Computed values

According to r2SCAN meta-GGA, MoRu2Al (P4/mmm, #123) has an average volume per atom of 13.9 A^3/atom.
At the rVV10 level, ZrPtS2Se2 (C2/m, #12) (remark: without LO-TO splitting) shows a highest-frequency Γ mode without LO–TO splitting of 302 cm-1.
At the DFT (PBEsol) level, barium metaantimonate (C2/m, #12) shows an average volume per atom of 16.2 A^3/atom. When BaSb2O6 (P-31m) is measured, the volume is 15.59 Å³/atom (294 K, diffraction).
At the DFT (PBEsol) level, InCl (Cmcm) (+1.5% biaxial strain in the (001) plane, other dimensions held) shows a strain-induced change in total energy of 1.545 meV per atom and an average of the two in-plane principal stresses (tension taken as positive) of 0.567 GPa.